Volume: theory against experiment

BaMoTeO5F2 (P21/c). Calculations give 15.3 Å³/atom with r2SCAN. Measurements give 15.20 Å³/atom (293 K, diffraction).

Cu5O4(PO4)2 (P21/c). Calculations give 10.67 Å³/atom with r2SCAN. In the lab it is 11.51 Å³/atom (diffraction).

Sc11Os4 (Fm-3m). Calculations give 19.75 Å³/atom with r2SCAN. Experiment gives 19.80 Å³/atom (diffraction).

corundum-type Yb2S3. Calculations give 24.37 Å³/atom with r2SCAN. Experiment gives 23.80 Å³/atom (293 K, diffraction).

Tl3BSe3 (P21/m). Calculations give 27.12 Å³/atom with r2SCAN+rVV10, 28.64 Å³/atom with r2SCAN, 30.96 Å³/atom with PBE and 28.72 Å³/atom with r2SCANh. Measurements give 27.18 Å³/atom (diffraction).

C4H8N2O2S (P-1). Calculations give 9.522 Å³/atom with HSE06+D3, 9.13 Å³/atom with r2SCAN+rVV10, 9.29 Å³/atom with rVV10, 9.267 Å³/atom with r2SCAN+D3(BJ) and 9.36 Å³/atom with r2SCAN+D4. Experiment gives 9.64 Å³/atom (173 K, diffraction).

C2H5N9Te (P21/c). Calculations give 11.89 Å³/atom with r2SCAN+rVV10. Experiment gives 12.41 Å³/atom (200 K, diffraction).

C6H8FNO2 (P41). Calculations give 8.138 Å³/atom with rVV10, 8.02 Å³/atom with r2SCAN+rVV10, 8.227 Å³/atom with r2SCAN+D3(BJ)-ATM, 8.308 Å³/atom with HSE06+D3 and 8.37 Å³/atom with SevenNet-0+D3(BJ) (machine-learned potential). In the lab it is 8.45 Å³/atom (150 K, diffraction).

chalcopyrite MgSiP2 (I-42d). Calculations give 20.94 Å³/atom with MS1, 20.31 Å³/atom with LDA, 20.77 Å³/atom with PBE0, 20.8 Å³/atom with HSE06 and 20.71 Å³/atom with PBEsol. Experiment gives 20.65 Å³/atom (diffraction).

LiVO2(IO3)2 (P21/c). Calculations give 13.04 Å³/atom with r2SCAN. In the lab it is 13.16 Å³/atom (290 K, diffraction).

NaSi2O4(OH)·H2O (Fdd2). Calculations give 10.76 Å³/atom with r2SCAN, 10.86 Å³/atom with PBEsol and 11.31 Å³/atom with MACE-MPA-0 (machine-learned potential). Measurements give 10.89 Å³/atom (diffraction).

C2H8CdI2N4S2 (P21/c). Calculations give 15.17 Å³/atom with SevenNet-l3i5+D3(BJ) (machine-learned potential), 15.46 Å³/atom with rVV10, 15.41 Å³/atom with r2SCAN+D3(BJ) and 16.02 Å³/atom with HSE06+D3. Measurements give 15.94 Å³/atom (293 K, diffraction).